{"formula": "InGaAsP", "sg": "Cm", "case": "-2% isotropic strain within the (010) plane", "xc": "DFT-PBEsol", "elastic strain energy [meV atom⁻¹]": 8.620, "average in-plane stress (σ_xx + σ_yy)/2 (tensile > 0) [GPa]": -2.839}
{"formula": "Sn3Ge2", "sg": "P4/mbm", "case": "uniaxial strain ∥ [110]: +1%", "xc": "DFT (r2SCAN)", "lattice parameter along the a axis [angstrom]": 7.983, "length of lattice vector c [angstrom]": 3.772, "density ρ [g cm⁻³]": 6.928, "mean distance to the closest neighbouring atom [angstrom]": 3.002, "d_min(Ge–first shell) [angstrom]": 2.992, "avg. transverse strain ε_T [%]": -0.375}
{"formula": "ScNbO2", "sg": "R-3m", "xc": "DFT-PBEsol", "mean density of states in a window of roughly ±0.2 eV centred on E_F [states/eV per atom]": 0.355, "average Fermi velocity [10⁵ m/s]": 5.764}
{"formula": "Sc2YN3", "sg": "Immm", "xc": "SCAN", "hole effective mass (harmonic mean over directions) [mₑ]": 0.366}
{"formula": "ZrTiO4", "sg": "Cmmm", "xc": "PBE0", "calculated electronic band gap [eV]": 4.47, "observed": "ZrTiO4 (alloy, Pbcn): band gap 3.65 eV (diffuse reflectance at room temperature)"}
{"formula": "Si7C", "sg": "P-43m", "case": "+1.6% isotropic strain within the (111) plane", "xc": "Tersoff (force field)", "elastic strain energy [meV atom⁻¹]": 6.647, "average in-plane stress (σ_xx + σ_yy)/2 (tensile > 0) [GPa]": 3.838}
{"formula": "RuRhAl2", "sg": "Fm-3m", "xc": "DFT-PBE", "mean atomic volume [Å³/atom]": 13.5}
{"formula": "LaOI", "sg": "P4/nmm", "xc": "PBE+D3(BJ)", "mean atomic volume [Å³/atom]": 25.7, "observed": "volume 26.12 Å³/atom (diffraction)"}
{"formula": "willemite-II Si3N4", "sg": "I-43d", "case": "+2.4% uniaxial strain along [001], other dimensions held", "xc": "HSE06@PBE", "calculated minimum direct band gap [eV]": 5.619, "observed": "unstrained Si3N4 (Fd-3m): band gap 5.05 eV"}
{"formula": "GeSb2Se2Te2", "case": "two-dimensional crystal", "xc": "DFT (LDA)", "remark": "doubtful", "electron affinity [eV]": 5.80}
{"formula": "SnGe", "sg": "P-6m2", "case": "+1% isotropic strain within the (11-20) plane", "xc": "PET-OMat-S (machine-learned potential)", "mean atomic volume [Å³/atom]": 30.5}
{"formula": "NiAs-type MoN", "case": "-0.8% isotropic strain within the (11-20) plane", "xc": "DFT-PBEsol", "mean density of states in a window of roughly ±0.2 eV centred on E_F [states/eV per atom]": 0.455, "average Fermi velocity [10⁵ m/s]": 7.068, "elastic strain energy [meV atom⁻¹]": 3.228, "average in-plane stress (σ_xx + σ_yy)/2 (tensile > 0) [GPa]": -6.285}
{"formula": "Na2CrV3O8", "sg": "P1", "xc": "PBE+U", "max. atomic spin moment m_s [Bohr magnetons]": 3.650}
{"formula": "La2MoO6", "sg": "R-3", "xc": "DFT-PBE", "static dielectric constant ε_0": 26.1}
{"formula": "CdZnSe2", "sg": "P3m1", "xc": "DFT (LDA)", "calculated electronic band gap [eV]": 0.50, "observed": "CdZnSe2 (alloy, F-43m): band gap 2.1 eV (experimental value quoted from Adachi's 2009 compilation)"}
{"formula": "B2 IrAl", "sg": "Pm-3m", "xc": "DFT-PBEsol", "average Fermi velocity [10⁵ m/s]": 3.984, "VRH shear modulus G [GPa]": 97.73, "isotropic Young's modulus in the Voigt–Reuss–Hill (VRH) scheme [GPa]": 259.0, "stiffness matrix element C11 [GPa]": 324.4, "stiffness matrix element C12 [GPa]": 208.3, "stiffness matrix element C44 [GPa]": 138.5}
{"formula": "PbCaZrHfO6", "sg": "F-43m", "xc": "SevenNet-0 (machine-learned potential)", "mean atomic volume [Å³/atom]": 14.4}
{"formula": "Pb2NbRuO6", "sg": "P4/mmm", "xc": "TPSS", "mean density of states in a window of roughly ±0.2 eV centred on E_F [states/eV per atom]": 0.247, "electron spin polarization in an energy window around E_F [%]": -67.29, "max. atomic spin moment m_s [Bohr magnetons]": 0.809}
{"formula": "Pb3S2Se", "sg": "P-3m1", "xc": "SevenNet-0 (machine-learned potential)", "compression modulus [GPa]": 47}
{"formula": "Li3SrAlTe4", "sg": "P-43m", "xc": "DFT-PBE", "electron band mass [mₑ]": 0.31}
{"formula": "anatase TiO2", "xc": "r2SCAN+rVV10", "remark": "doubtful: it includes the strain energy of another functional's geometry", "formation energy from the elements [eV atom⁻¹]": -3.39, "observed": "formation enthalpy -912.5 kJ/mol (anatase, 298 K)"}
{"formula": "TiW4Ru5", "sg": "P4/mmm", "case": "+1.6% isotropic strain within the (001) plane", "xc": "PET-MAD-S 1.6 (machine-learned potential)", "mean atomic volume [Å³/atom]": 15.0}
{"formula": "MnTa2O6", "sg": "P42/mnm", "xc": "DFT (r2SCAN)", "max. atomic spin moment m_s [Bohr magnetons]": 4.520}
{"formula": "Hf2Ag", "sg": "I4/mmm", "case": "+3% isotropic strain within the (001) plane", "xc": "AM05", "remark": "doubtful: differences from other cells or methods may come from unequal k-meshes, smearings or other settings", "lowest zone-centre optic mode frequency (negative when imaginary) [cm⁻¹]": 112.8}
{"formula": "Sr5Sb3O12", "sg": "P-1", "xc": "DFT-PBE", "formation energy from the elements [eV atom⁻¹]": -2.23}
{"formula": "SbNbO4", "sg": "Pnna", "xc": "DFT-PBEsol", "calculated electronic band gap [eV]": 2.46, "observed": "SbNbO4 (Pna21): band gap 3.1 eV (powder)"}
{"formula": "CoCuAl2", "sg": "P4/mmm", "case": "uniaxial strain ∥ [001]: +1.5%", "xc": "DFT-PBE", "magnetic moment per atom [μ_B/atom]": 0.11}
{"formula": "GeSiO4", "sg": "Pmmm", "xc": "DFT-PBE", "density ρ [g cm⁻³]": 5.126, "mean distance to the closest neighbouring atom [angstrom]": 1.831, "lattice parameter along the a axis [angstrom]": 2.799, "b lattice parameter [angstrom]": 6.166, "length of lattice vector c [angstrom]": 6.183, "mean Ge-site bond distance (CN = 6) [angstrom]": 1.881}
{"formula": "In2Ga2P3As", "sg": "R3m", "case": "uniaxial [0001] strain of +3%, laterally clamped", "xc": "rSCAN", "hole effective mass (harmonic mean over directions) [mₑ]": 0.134}
{"formula": "Fe3Co7", "sg": "Amm2", "xc": "EAM (force field)", "mean atomic volume [Å³/atom]": 11.2}
{"formula": "Sc2InAl2N5", "sg": "R-3m", "xc": "MACE-MPA-0 (machine-learned potential)", "lowest zone-centre optic mode frequency (negative when imaginary) [cm⁻¹]": 97.11}
{"formula": "YbSi", "sg": "Cmcm", "case": "uniaxial strain ∥ [100]: +1.6%", "xc": "r2SCAN+D3(BJ)", "mean atomic volume [Å³/atom]": 22.6}